{"formula": "InPdZr6", "sg": "No. 139", "xc": "r2SCAN meta-GGA", "5p-projected electron count per In site in the occupied bands": 2.4, "mean energy of the filled indium 5p states measured from the Fermi level [eV]": -2.62}
{"formula": "Nb5Rh6Cu", "sg": "Immm", "xc": "r2SCAN meta-GGA", "absorption cross section per unit volume of a small sphere in water from 400 to 700 nm [μm²/μm³]": 9.0, "absorption cross section per unit volume of a small sphere in water from 700 to 1350 nm [μm²/μm³]": 3.2}
{"formula": "Ni5Pu", "sg": "No. 191", "xc": "r2SCAN meta-GGA", "atomic volume [Å^3/atom]": 13.3, "expt.": "volume = 13.62 Å³/atom (diffraction)"}
{"formula": "SrPt2GaGe", "sg": "P4/nmm", "xc": "r2SCAN meta-GGA", "absorption cross section per unit volume of a small sphere in water from 400 to 700 nm [μm²/μm³]": 29, "absorption cross section per unit volume of a small sphere in water from 700 to 1350 nm [μm²/μm³]": 5.7}
{"formula": "Th4GeAsSe2", "sg": "P2/m", "xc": "r2SCAN+rVV10", "DOS(EF) (with SOC) [per eV per atom]": 0.63}
{"formula": "La4Rh", "sg": "No. 6", "xc": "r2SCAN meta-GGA", "minimum La–Rh interatomic distance [Å]": 2.83}
{"formula": "BiF3", "sg": "No. 194", "xc": "HSE06 hybrid DFT", "theoretical bandgap [eV]": 6.78}
{"formula": "La5O7S6V3", "sg": "No. 59", "xc": "r2SCAN meta-GGA", "5d-projected electron count per La site in the occupied bands": 1.2, "mean energy of the filled lanthanum 5d states measured from the Fermi level [eV]": -4.46, "4f-projected electron count per La site in the occupied bands": 0.2, "mean energy of the filled lanthanum 4f states measured from the Fermi level [eV]": -3.51, "3d-projected electron count per V site in the occupied bands": 3.2, "mean energy of the filled vanadium 3d states measured from the Fermi level [eV]": -3.45}